* CaIrO₃ (calcium iridate) (space group Cmcm): BEEF-vdW (remark: in its own antiferromagnetic order) net magnetic moment μ 0.00 μ_B/atom; vs experiment: saturation moment per atom = 0.008 μB (polycrystal, 5 K, SQUID magnetometry)
* pyrochlore neodymium zirconate: PET-OMat, harmonic, on a structure that the potential relaxed and DFT didn't (remark: without LO-TO splitting) ω_max(Γ) 727 1/cm